Crystal	Symmetry	Method	Average volume per atom [Å^3/atom]	experimental value
Mn2ThSi2	I4/mmm, no. 139	r²SCAN	17.6	volume 16.70 Å³/atom (diffraction)
Mn2AsP	R3m	r²SCAN	21.0	-
Ni3Mo2Si	P63/mmc, no. 194	r²SCAN	12.0	-
FeF3	P-31c	r²SCAN+U	12.0	FeF3 (R-3c): volume 12.98 Å³/atom (diffraction)
ZnThB2O6	I-42d, no. 122	r²SCAN	11.5	-
Ba2BO3I	P-421m, no. 113	PBE	25.6	-
Ca9Sb4As2O2	I4/m, no. 87	r²SCAN+rVV10	25.7	-
zinc-blende MnSe	F-43m	r²SCAN	24.9	volume 24.64 Å³/atom (diffraction)